K2Th(AsO4)2 (P21/c): theory against experiment

### Volume
| source | value | notes |
|---|---|---|
| DFT-r2SCAN | 15.21 Å³/atom | calculated |
| lab | 15.03 Å³/atom | 293 K, diffraction |